Benchmark for Na5NpO6 (C2/m)

Volume
- calculated, r2SCAN meta-GGA: 12.83 Å³/atom
- calculated, DFT (PBEsol): 12.92 Å³/atom
- calculated, PET-OMat-S+D3(BJ) (machine-learned potential): 12.72 Å³/atom
- calculated, DFT (PBE): 13.46 Å³/atom
- calculated, the RPA on the volume (on PBEsol's orbitals): 12.9 Å³/atom
- calculated, r2SCAN+D3(BJ)+SOC: 12.49 Å³/atom
- calculated, PBEsol+D3(BJ)+SOC: 12.24 Å³/atom
- measured: 13.07 Å³/atom (298 K, diffraction)